Simulation summary

Ca3Ge2Mg in Pn-3m by GGA-PBEsol -> E_f -0.50 eV per atom
ScYAlN3 in P3m1 by MACE-MPA-0 (machine-learned potential) (remark: without LO-TO splitting) -> highest-frequency Γ mode without LO–TO splitting 649 cm-1
rock-salt TaC in Fm-3m, +1.6% biaxial strain in the (001) plane, other dimensions held by DFT-LDA -> lowest Γ-point phonon frequency excluding acoustic modes (imaginary reported as negative) 513.3 cm-1
gamma AlTi, under uniaxial strain of -2.4% in the [110] direction by r²SCAN -> EPC constant λ 0.397, electron MFP at 300 K 5.838 nm
Al2PN in R3m by PET-OMAD-S (machine-learned potential) (remark: without LO-TO splitting) -> highest-frequency Γ mode without LO–TO splitting 647 cm-1
tetragonal PtS by GGA-PBEsol -> electron effective mass m* 1.11 m_e
C15 Au2Na by WC -> density of states N(E) averaged over approximately EF ± 0.2 eV 0.228 states/eV per atom
ordered LiI0.5Cl0.5 in P4/mmm by PET-OMAD-S (machine-learned potential) -> volume 21.5 Å³/atom
pyrite FeS2 in Pa-3, P = 10 GPa by GGA-PBE (remark: doubtful) -> directionally averaged hole effective mass (harmonic mean) 3.000 m_e
Mo2SbP in P-6m2, on the lattice of Mo2AsP by r²SCAN -> electrical resistivity at 300 K 14.5 μΩ·cm
ILi in Fm-3m, under uniaxial strain of -1% in the [001] direction by MACE-MPA-0 (machine-learned potential) -> lowest Γ-point phonon frequency excluding acoustic modes (imaginary reported as negative) 75.93 cm-1
AlCTi2 MAX phase, ε_biax = +1% in the (0001) plane by CHGNet 0.3.0 (machine-learned potential) -> E_strain 1.771 meV/atom, average in-plane normal stress (+ tensile, − compressive) 1.886 GPa
BeTe in F-43m by GGA-PBEsol -> volume 22.1 Å³/atom
AgCd in Pm-3m by GGA-PBEsol -> density of states N(E) averaged over approximately EF ± 0.2 eV 0.250 states/eV per atom, average electron speed at the Fermi level 14.61 10⁵ m/s, Voigt–Reuss–Hill shear modulus 21.25 GPa, modulus of elasticity (Hill average) 59.46 GPa, second-order elastic constant C11 101.8 GPa, second-order elastic constant C12 96.44 GPa
MoN3TiZr in I4mm by SevenNet-0 (machine-learned potential) -> volume 10.7 Å³/atom
PtSbY in F-43m, P = 0.5 GPa by PET-OMAD-S (machine-learned potential) -> volume 23.1 Å³/atom; vs experimental value: PtSbY (F-43m) at ambient pressure: volume = 23.05 Å³/atom (diffraction)
Au2Sc in I4/mmm by WC -> density of states N(E) averaged over approximately EF ± 0.2 eV 0.350 states/eV per atom, average electron speed at the Fermi level 5.802 10⁵ m/s
CaMg2As2 in P-3m1 by GW (G0W0 from PBE) -> calculated band gap Eg 2.08 eV
BrHK2 in P4/mmm by PET-OMAD-S (machine-learned potential) (remark: doubtful: the cell and its end members may not have kept one structure) -> excess enthalpy over a mechanical mixture of Fm-3m KBr and Fm-3m KH 55.38 meV/atom
NaCl-type IK, P = 1 GPa by GW (G0W0 from PBE) -> calculated direct band gap 6.176 eV; vs experimental value: IK (Fm-3m) at ambient pressure: band gap = 6.3 eV (direct)
ScAlN2 in R-3m by GGA-PBEsol -> E_f -1.67 eV per atom
marcasite-type OsP2 by DFT-LDA (remark: doubtful) -> directionally averaged hole effective mass (harmonic mean) 1.169 m_e
Cu2GaO4Sc in R-3m, 1/1 superlattice by GGA-PBEsol (remark: doubtful: two programs disagree under PBEsol) -> directionally averaged hole effective mass (harmonic mean) 2.371 m_e
FLi in Fm-3m by HSE06@PBE -> calculated band gap Eg 11.44 eV; vs experimental value: band gap = 14.0 eV (approximate value)
fluorite-type H2La, ε_biax = +1% in the (001) plane by GGA-PBE (remark: without LO-TO splitting) -> highest-frequency Γ mode without LO–TO splitting 927 cm-1
BInN2 in I-42d by GGA-PBEsol (remark: without LO-TO splitting) -> highest-frequency Γ mode without LO–TO splitting 824 cm-1
AuAg2In in P-6m2 by PET-OMat-S (machine-learned potential) (remark: without LO-TO splitting) -> highest-frequency Γ mode without LO–TO splitting 158 cm-1
ordered ZnS0.5Se0.5 in P-4m2, ε_biax = +1.5% in the (001) plane by PBEsol on HSE06 bands with spin–orbit coupling -> isotropically averaged electron mobility μe at 300 K 525.6 cm² V⁻¹ s⁻¹, μn (∥ strain plane, avg., 300 K) 524.2 cm² V⁻¹ s⁻¹, 300 K electron mobility, perpendicular to the plane of strain 528.5 cm² V⁻¹ s⁻¹, orientation-averaged mobility of holes at 300 K 59.37 cm² V⁻¹ s⁻¹, mean in-plane hole mobility at 300 K (plane of strain) 58.99 cm² V⁻¹ s⁻¹, hole mobility perpendicular to the strained plane at 300 K 60.13 cm² V⁻¹ s⁻¹
ordered ZnSe0.5Te0.5 in P-4m2 by GGA-PBEsol -> second-order elastic constant C33 78.63 GPa, second-order elastic constant C44 34.58 GPa, Poisson's ratio νH in the Hill approximation 0.304, vL (polycrystal) 4.061 km/s, shear sound speed (polycrystalline) 2.154 km/s, Debye temperature derived from elastic moduli 244.9 K
BeCd3Te4 in P-43m by DFT-LDA -> calculated band gap Eg 1.25 eV
ordered Mg0.5Zn0.5O in P3m1, ε_biax = -2% in the (0001) plane by GGA-PBEsol -> shear sound speed (polycrystalline) 3.084 km/s, Debye temperature derived from elastic moduli 457.1 K
B2 ScCu in Pm-3m by GGA-PBE -> second-order elastic constant C44 47.66 GPa, intraband plasma frequency ωp (isotropic average) 5.066 eV, orientation-averaged ρλ product 9.894 10⁻¹⁶ Ω m², Poisson's ratio νH in the Hill approximation 0.298, vL (polycrystal) 5.243 km/s, shear sound speed (polycrystalline) 2.813 km/s